Within r2SCAN meta-GGA, Ru2LaGeSi (I4mm) (same cell size and shape as LaCo2GeSi) is found to have a ρab (phonon-limited, 300 K) of 24.67 uOhm cm, a ρph(300 K) along c of 13.16 uOhm cm, an electron-phonon coupling parameter of 0.324 and an electronic mean free path at T = 300 K of 7.732 nm.

Within DFT (PBEsol), Rh3Pd (P4/mmm) is found to have a ρab (phonon-limited, 300 K) of 7.403 uOhm cm, a ρph(300 K) along c of 8.867 uOhm cm, an electron-phonon coupling parameter of 0.348 and an electronic mean free path at T = 300 K of 6.499 nm.

CaRuNiSi2 (I-4m2) (on the lattice of CaRuPtSi2) was studied in DFT (PBEsol), where its ρab (phonon-limited, 300 K) equals 17.47 uOhm cm, its ρph(300 K) along c equals 15.51 uOhm cm, its electron-phonon coupling parameter equals 0.248 and its electronic mean free path at T = 300 K equals 9.243 nm.

Within r2SCAN meta-GGA, RhTi2C (P63/mmc) (same cell size and shape as V2RhC) is found to have a ρab (phonon-limited, 300 K) of 8.764 uOhm cm, a ρph(300 K) along c of 20.29 uOhm cm, an electron-phonon coupling parameter of 0.220 and an electronic mean free path at T = 300 K of 12.99 nm.

TiAuZn (P-3m1) (on the lattice of TiRhZn) was studied in DFT (PBEsol), where its ρab (phonon-limited, 300 K) equals 36.73 uOhm cm, its ρph(300 K) along c equals 12.06 uOhm cm, its electron-phonon coupling parameter equals 0.341 and its electronic mean free path at T = 300 K equals 6.682 nm.

CoSe (P63/mmc) was studied in DFT (PBEsol), where its ρab (phonon-limited, 300 K) equals 33.89 uOhm cm, its ρph(300 K) along c equals 26.35 uOhm cm, its electron-phonon coupling parameter equals 0.663 and its electronic mean free path at T = 300 K equals 2.768 nm.

Within r2SCAN meta-GGA, AlIr2NbSr (I-4m2) is found to have a ρab (phonon-limited, 300 K) of 57.57 uOhm cm, a ρph(300 K) along c of 65.29 uOhm cm, an electron-phonon coupling parameter of 0.511 and an electronic mean free path at T = 300 K of 3.241 nm.

Mo4W2C5Si (P3m1) was studied in r2SCAN meta-GGA, where its ρab (phonon-limited, 300 K) equals 24.28 uOhm cm, its ρph(300 K) along c equals 44.62 uOhm cm, its electron-phonon coupling parameter equals 0.468 and its electronic mean free path at T = 300 K equals 7.706 nm.

Within DFT (PBEsol), Ni2SrGe2 (I4/mmm) is found to have a ρab (phonon-limited, 300 K) of 30.26 uOhm cm, a ρph(300 K) along c of 27.18 uOhm cm, an electron-phonon coupling parameter of 0.625 and an electronic mean free path at T = 300 K of 3.999 nm.

Within r2SCAN meta-GGA, CaTiNi2 (P4/mmm) is found to have a ρab (phonon-limited, 300 K) of 15.89 uOhm cm, a ρph(300 K) along c of 36.61 uOhm cm, an electron-phonon coupling parameter of 0.304 and an electronic mean free path at T = 300 K of 6.618 nm.

Within r2SCAN meta-GGA, Hf4Al2CN (P-3m1) is found to have a ρab (phonon-limited, 300 K) of 22.86 uOhm cm, a ρph(300 K) along c of 29.71 uOhm cm, an electron-phonon coupling parameter of 0.354 and an electronic mean free path at T = 300 K of 7.707 nm.

Within r2SCAN meta-GGA, bcc Mo (+1.5% uniaxial strain parallel to [001]) is found to have a ρab (phonon-limited, 300 K) of 5.595 uOhm cm, a ρph(300 K) along c of 5.657 uOhm cm, an electron-phonon coupling parameter of 0.427 and an electronic mean free path at T = 300 K of 12.88 nm. In the lab, unstrained Mo (Im-3m) shows a resistivity of 5.3 μΩ cm (295 K, bulk pure metal) and an electron–phonon coupling constant of 0.41 (by McMillan's formula, inverted McMillan formula from Tc and the Debye temperature). In the lab, unstrained Mo (bcc, Im-3m) shows a resistivity of 5 μΩ cm (298 K).

Hf2Ru (I4/mmm) (on the lattice of Ti2Ru) was studied in DFT (PBEsol), where its ρab (phonon-limited, 300 K) equals 7.459 uOhm cm, its ρph(300 K) along c equals 17.81 uOhm cm, its electron-phonon coupling parameter equals 0.326 and its electronic mean free path at T = 300 K equals 9.011 nm.

Within r2SCAN meta-GGA, In3Y (I4/mmm) is found to have a ρab (phonon-limited, 300 K) of 21.89 uOhm cm, a ρph(300 K) along c of 19.04 uOhm cm, an electron-phonon coupling parameter of 0.611 and an electronic mean free path at T = 300 K of 5.936 nm. In the lab, In3Y (Pm-3m) shows a resistivity of 8 μΩ cm (single crystal, 295 K, four-wire resistance).

Sr2NiCu (R3m) (on the lattice of Sr2AuCu) was studied in r2SCAN meta-GGA, where its ρab (phonon-limited, 300 K) equals 15.49 uOhm cm, its ρph(300 K) along c equals 17.83 uOhm cm, its electron-phonon coupling parameter equals 0.204 and its electronic mean free path at T = 300 K equals 13.13 nm.

Pt4HfYSi2 (P-6m2) was studied in r2SCAN meta-GGA, where its ρab (phonon-limited, 300 K) equals 8.692 uOhm cm, its ρph(300 K) along c equals 112.1 uOhm cm, its electron-phonon coupling parameter equals 0.171 and its electronic mean free path at T = 300 K equals 22.18 nm.

GaAuHf4 (I422) was studied in DFT (PBEsol) (remark: doubtful), where its ρab (phonon-limited, 300 K) equals 185.7 uOhm cm, its ρph(300 K) along c equals 53.17 uOhm cm, its electron-phonon coupling parameter equals 0.969 and its electronic mean free path at T = 300 K equals 1.389 nm.

Co2HfSi2 (I4/mmm) was studied in DFT (PBEsol), where its ρab (phonon-limited, 300 K) equals 18.50 uOhm cm, its ρph(300 K) along c equals 7.581 uOhm cm, its electron-phonon coupling parameter equals 0.217 and its electronic mean free path at T = 300 K equals 10.45 nm.

AuCaBa2 (P4/mmm) (same cell size and shape as Ba2SrAu) was studied in DFT (PBEsol), where its ρab (phonon-limited, 300 K) equals 37.66 uOhm cm, its ρph(300 K) along c equals 42.23 uOhm cm, its electron-phonon coupling parameter equals 0.301 and its electronic mean free path at T = 300 K equals 5.902 nm.

Within r2SCAN meta-GGA, W3Nb (P42/mmc) is found to have a ρab (phonon-limited, 300 K) of 31.07 uOhm cm, a ρph(300 K) along c of 31.14 uOhm cm, an electron-phonon coupling parameter of 0.658 and an electronic mean free path at T = 300 K of 4.632 nm.

HfTiCAs (P-6m2) was studied in r2SCAN meta-GGA, where its ρab (phonon-limited, 300 K) equals 38.35 uOhm cm, its ρph(300 K) along c equals 86.96 uOhm cm, its electron-phonon coupling parameter equals 0.713 and its electronic mean free path at T = 300 K equals 2.829 nm.

Ag2ZnIn (R3m) was studied in r2SCAN meta-GGA, where its ρab (phonon-limited, 300 K) equals 8.452 uOhm cm, its ρph(300 K) along c equals 10.88 uOhm cm, its electron-phonon coupling parameter equals 0.467 and its electronic mean free path at T = 300 K equals 11.96 nm.

Within r2SCAN meta-GGA, ZnNi2V (P4/mmm) is found to have a ρab (phonon-limited, 300 K) of 15.12 uOhm cm, a ρph(300 K) along c of 9.819 uOhm cm, an electron-phonon coupling parameter of 0.293 and an electronic mean free path at T = 300 K of 9.071 nm.

Within r2SCAN meta-GGA, Ta3W2 (I4/mmm) is found to have a ρab (phonon-limited, 300 K) of 9.047 uOhm cm, a ρph(300 K) along c of 14.23 uOhm cm, an electron-phonon coupling parameter of 0.546 and an electronic mean free path at T = 300 K of 7.494 nm. In the lab, Ta0.6W0.4 (alloy, Im-3m) shows a resistivity of 31 μΩ cm (polycrystal, powder metallurgy, read from smoothed curve).

Al2ZnAu2La (P-3m1) was studied in r2SCAN meta-GGA, where its ρab (phonon-limited, 300 K) equals 26.89 uOhm cm, its ρph(300 K) along c equals 89.33 uOhm cm, its electron-phonon coupling parameter equals 0.935 and its electronic mean free path at T = 300 K equals 4.410 nm.

Ga3ZnCa (I-4m2) was studied in r2SCAN meta-GGA, where its ρab (phonon-limited, 300 K) equals 10.56 uOhm cm, its ρph(300 K) along c equals 29.08 uOhm cm, its electron-phonon coupling parameter equals 0.331 and its electronic mean free path at T = 300 K equals 15.19 nm.

Nb3C2 (R3m) was studied in r2SCAN meta-GGA, where its ρab (phonon-limited, 300 K) equals 27.94 uOhm cm, its ρph(300 K) along c equals 44.51 uOhm cm, its electron-phonon coupling parameter equals 0.607 and its electronic mean free path at T = 300 K equals 4.341 nm.

InTi6Si (P-6m2) was studied in r2SCAN meta-GGA, where its ρab (phonon-limited, 300 K) equals 162.9 uOhm cm, its ρph(300 K) along c equals 82.28 uOhm cm, its electron-phonon coupling parameter equals 0.684 and its electronic mean free path at T = 300 K equals 2.086 nm.

Within DFT (PBEsol), AuCu5 (P4/mmm) is found to have a ρab (phonon-limited, 300 K) of 2.610 uOhm cm, a ρph(300 K) along c of 2.475 uOhm cm, an electron-phonon coupling parameter of 0.141 and an electronic mean free path at T = 300 K of 33.30 nm.

Si2CGe (P3m1) ((0001) in-plane biaxial strain of +2.4%) was studied in r2SCAN meta-GGA (remark: doubtful), where its ρab (phonon-limited, 300 K) equals 98.60 uOhm cm, its ρph(300 K) along c equals 227.1 uOhm cm, its electron-phonon coupling parameter equals 0.427 and its electronic mean free path at T = 300 K equals 5.486 nm.

AlTaTiC (P-6m2) was studied in DFT (PBEsol), where its ρab (phonon-limited, 300 K) equals 16.91 uOhm cm, its ρph(300 K) along c equals 32.25 uOhm cm, its electron-phonon coupling parameter equals 0.196 and its electronic mean free path at T = 300 K equals 10.56 nm.

Within DFT (PBEsol), AlPdO2 (P63/mmc) (same cell size and shape as PdGaO2) is found to have a ρab (phonon-limited, 300 K) of 3.607 uOhm cm, a ρph(300 K) along c of 69.93 uOhm cm, an electron-phonon coupling parameter of 0.071 and an electronic mean free path at T = 300 K of 46.82 nm.